Crystal, Space group, Case, Method, Result, experiment
Ge3 Sr1 Zn4(101) surface, P4/mmm, -, r²SCAN, work function 2.95 eV, -
Al4 Gd1(011) surface, Imma, -, r²SCAN, surface energy 1.19 J/m², -
Ca3 Ga4 Rh4, I-43m, compare: mixture, RPBE against the same mixture relaxed again, energy in RPBE above the mixture of its competing phases 27 meV per atom, -
Mn3 Ta1, P3m1, -, r2SCAN+rVV10, largest atomic moment 3.70 μB; magnetisation 0.00 T; size of the spin polarisation at Fermi level 0.00 %, -
Co2 Fe5(10-14) surface, R-3m, -, r²SCAN, surface energy 2.79 J/m², -
La1 O6 Ta2(20-1) surface, C2/m, -, r²SCAN, work function 3.99 eV, -
Bi1 Sc4 Se3, Pmmm, -, r²SCAN, density 5.88 g/cm³; energy above competing phases 67 meV/atom; cohesive energy 4.76 eV/atom; states at Fermi level 0.60 per eV per atom, -
InTe, Fm-3m, -, r2SCAN+rVV10, density 6.79 g/cm³; energy above competing phases 48 meV/atom; cohesive energy 2.97 eV/atom; states at Fermi level 0.45 per eV per atom, "InTe (tetragonal, I4/mcm): density 6.29 g/cm³"
rhodochrosite (manganese(II) carbonate), -, -, r2SCAN+U, volume 10.3 Å³ per atom, "volume 10.29 Å³/atom (295 K, diffraction)"
Ba1 Ca1 Mo1 O6 Sr1, F-43m, -, HSE, calculated band gap 3.44 eV, -
Fe2 O18 Se6 Sr3, R-3c, -, r2SCAN+U, calculated least direct gap 2.57 eV, -
Li2Ag5Cd, Pbam, neutral Li vacancy, r²SCAN, change of the net moment by a vacancy 0.00 μB, -
Al1 Co6 Fe5, Immm, -, r²SCAN, density 7.99 g/cm³; energy above competing phases 1 meV/atom; cohesive energy 4.88 eV/atom; states at Fermi level 0.19 per eV per atom, -
Cd1 Ge1 K2 Te4, I-42m, -, HSE, calculated band gap 1.25 eV, -
Ag5 Al7 Dy1, Imm2, -, r²SCAN, mean energy of a set of vacancies 0.53 eV, -
Nb1 Pd2(001) surface, Immm, -, r²SCAN, work function 4.74 eV, -
Co2 Si1 Zn1, P4/mmm, -, GGA-PBEsol, formation energy -0.44 eV per atom, -
Fe5 Ge1 Ni6, Immm, -, r²SCAN, volume 11.3 Å³ per atom, -
magnesium selenate(112) surface, Cmcm, -, band alignment in G0W0 (on r2SCAN's bands), ionisation energy by G0W0 at the most stable face 10.47 eV; electron affinity by G0W0 at the most stable face 3.66 eV, -
Sb3 Se6 Y1, P2_1/m, -, "the study of doping limits (r2SCAN+rVV10, against HSE06's band edges)", n-type doping limit below the conduction-band bottom 0.23 eV; p-type doping limit above the valence-band top 0.02 eV, -
Ga1 Si1 Ta4(111) surface, P4/mcc, -, r²SCAN, surface energy 2.71 J/m², -
Hf1 Mn1 Ta1, Imma, -, r²SCAN, mean energy of a set of vacancies 3.32 eV, -
In2 Mg1 Th1, P4/mmm, -, r²SCAN, density 7.75 g/cm³; energy above competing phases -10 meV/atom; cohesive energy 3.49 eV/atom; states at Fermi level 0.51 per eV per atom, -
Be1 O2 Zn1, I-42d, -, "the study of doping limits (r2SCAN, against HSE06's band edges)", n-type doping limit below the conduction-band bottom 0.04 eV; p-type doping limit above the valence-band top 0.47 eV, -